DFT results

Calculations on SrPd2Sb [Pnma] with r2SCAN yield an average volume per atom of 23 A^3/atom.
With r2SCAN, we obtain for Lu17Al6VO36 [P1] an average volume per atom of 12 A^3/atom.
With r2SCAN+D4, we obtain for AlGeSe3 [P-31m] an average volume per atom of 24 A^3/atom.
Calculations on Ti7Rh [Immm] with r2SCAN yield an average volume per atom of 17 A^3/atom.
Calculations on Hf3ZrC2 [R-3m] with r2SCAN+rVV10 yield an average volume per atom of 17 A^3/atom.
Calculations on NaBeMnF5 [C2/c] with r2SCAN+U yield an average volume per atom of 12 A^3/atom.
Calculations on Pb15Zr16OsO48 [P1] with r2SCAN yield an average volume per atom of 15 A^3/atom.
Calculations on brannerite-type ZnV2O6 with r2SCAN yield an average volume per atom of 11 A^3/atom. Measurements on ZnV2O6 (C2) find a volume of 11.07 Å³/atom (diffraction).
With r2SCAN, we obtain for NaPrO2 [I41/amd] an average volume per atom of 16 A^3/atom.
With r2SCAN, we obtain for Cu2InBSe4 [I-4] an average volume per atom of 21 A^3/atom.
With r2SCAN+rVV10, we obtain for Yb2InGe2 [P4/mbm] an average volume per atom of 22 A^3/atom. Experimentally, Yb2InGe2 (P4/mbm) has a volume of 22.30 Å³/atom (120 K, diffraction).
Calculations on Ti3Co4Cu [P4/mmm] with r2SCAN yield an average volume per atom of 13 A^3/atom.
With r2SCAN+rVV10, we obtain for Ag2BeSnSe4 [I-42m] an average volume per atom of 24 A^3/atom.
With r2SCAN+rVV10, we obtain for In3AlP4 [P-43m] an average volume per atom of 24 A^3/atom.
Calculations on Ba8Sr23CaO32 [P4/mmm] with PBE0 yield an average volume per atom of 18 A^3/atom.
Calculations on Dy2Mn3Si5 [P4/mnc] with r2SCAN yield an average volume per atom of 15 A^3/atom.